{"formula": "LuVO3", "sg": "No. 221", "xc": "DFT-HSE06", "remark": "doubtful", "total magnetic moment per atom [μB/atom]": 0.40}
{"formula": "BiScO3", "sg": "R3c", "xc": "PET-OMat-S (machine-learned potential)", "average volume per atom [Å³ per atom]": 14.1, "measured": "BiScO3 (C2): volume 13.73 Å³/atom (diffraction)"}
{"formula": "PdAu", "sg": "No. 166", "case": "(0001)-plane biaxial strain: +1.6%", "xc": "DFT-r2SCAN", "average volume per atom [Å³ per atom]": 16.5}
{"formula": "LaAlSi", "sg": "No. 109", "xc": "DFT-PBE", "average volume per atom [Å³ per atom]": 23.0}
{"formula": "Mg3N2O8", "sg": "P21/c", "case": "-2% uniaxial strain along [001]", "xc": "DFT-PBE", "average volume per atom [Å³ per atom]": 10.8}
{"formula": "Cu2AlGaO4", "sg": "P312", "xc": "PBE+D3", "remark": "doubtful", "hole eff. mass (directional harmonic avg.) [mₑ]": 3.951}
{"formula": "ScIn7N8", "sg": "No. 12", "case": "-2% [001] uniaxial strain", "xc": "GFN1-xTB (tight binding)", "strain-induced change in total energy [meV per atom]": 3.310, "uniaxial normal stress (compression negative) [GPa]": -4.856}
{"formula": "SnSi3C2Ge2", "sg": "No. 35", "case": "pressurized to 7.5 GPa", "xc": "SCAN", "calculated bandgap [eV]": 0.00}
{"formula": "Pb2ZrSnO6", "sg": "No. 99", "xc": "MACE-MPA-0 (machine-learned potential)", "remark": "without LO-TO splitting", "highest optical phonon frequency at Γ [cm-1]": 695}
{"formula": "Ba2Mn3As2O2", "sg": "No. 139", "xc": "DFT-PBEsol", "remark": "not the ground state", "ρ_calc [g/cc]": 6.620, "mean nearest-neighbor separation [Å]": 2.313, "cell parameter a [Å]": 3.907, "c-axis length [Å]": 20.42, "⟨d⟩ from the Mn site to its 4 NNs [Å]": 2.235, "measured": "a = 4.248, c = 19.77 Å"}
{"formula": "zirconium oxysulfide (ZrOS)", "sg": "No. 115", "xc": "DFT-PBEsol", "remark": "without LO-TO splitting", "highest optical phonon frequency at Γ [cm-1]": 485}
{"formula": "Hf3GeO8", "sg": "No. 115", "case": "pressurized to 12 GPa", "xc": "DFT-PBE", "cell parameter a [Å]": 3.479, "c-axis length [Å]": 10.31, "ρ_calc [g/cc]": 9.791, "mean nearest-neighbor separation [Å]": 1.997, "⟨d⟩ from the Ge site to its 4 NNs [Å]": 1.957}
{"formula": "Na2Mg2CS", "sg": "P4mm", "case": "-1.5% biaxial strain in the (001) plane", "xc": "DFT-r2SCAN", "remark": "doubtful", "hole eff. mass (directional harmonic avg.) [mₑ]": 1.905}
{"formula": "LiScHfZrO6", "sg": "I-4", "xc": "DFT-r2SCAN", "remark": "doubtful: it includes the strain energy of another functional's geometry", "formation energy per atom [eV/atom]": -3.35}
{"formula": "indium monoselenide (InSe)", "case": "freestanding sheet, isotropic in-plane strain of +3%", "xc": "PET-OMat-S (machine-learned potential)", "remark": "without LO-TO splitting", "highest optical phonon frequency at Γ [cm-1]": 203}
{"formula": "YbAu2In", "sg": "Fm-3m", "case": "-1.5% biaxial strain in the (111) plane", "xc": "LDA (VWN)", "density of electronic states g(E) within roughly 0.2 eV on either side of the Fermi level [states/eV per atom]": 1.149, "mean Fermi speed [10⁵ m/s]": 3.346}
{"formula": "In5PAs2Sb2", "sg": "No. 44", "case": "(001)-plane biaxial strain: -1.5%", "xc": "MACE-MPA-0+D3(BJ) (machine-learned potential)", "strain-induced change in total energy [meV per atom]": 2.076, "mean biaxial stress (tension positive) [GPa]": -0.736}
{"formula": "TaWMo", "sg": "No. 156", "xc": "PW91", "average volume per atom [Å³ per atom]": 16.6}
{"formula": "Cs2SnBr4Cl2", "sg": "No. 139", "xc": "DFT-r2SCAN", "average volume per atom [Å³ per atom]": 35.2}
{"formula": "GeSc2SeTe3", "sg": "No. 44", "case": "(100)-plane biaxial strain: +3%", "xc": "DFT-PBE", "cell parameter a [Å]": 5.771, "unit cell dimension b [Å]": 6.064, "c-axis length [Å]": 11.85, "ρ_calc [g/cc]": 5.001, "mean nearest-neighbor separation [Å]": 2.783, "minimum distance from Se to its nearest neighbors [Å]": 2.552}
{"formula": "AuHgSn8", "sg": "No. 21", "xc": "DFT-PBE", "cell parameter a [Å]": 6.750, "unit cell dimension b [Å]": 12.03, "c-axis length [Å]": 6.721, "ρ_calc [g/cc]": 8.200, "mean nearest-neighbor separation [Å]": 2.931}
{"formula": "ScVAs2", "sg": "R-3m", "case": "+1.6% biaxial strain in the (0001) plane", "xc": "DFT-r2SCAN", "total magnetic moment per atom [μB/atom]": 0.49}
{"formula": "Ga2NP", "sg": "No. 160", "case": "-0.8% [0001] uniaxial strain", "xc": "DFT (LDA)", "calculated bandgap [eV]": 0.00}
{"formula": "SnZn2SeTe2", "sg": "No. 8", "xc": "DFT-r2SCAN", "hole eff. mass (directional harmonic avg.) [mₑ]": 0.434}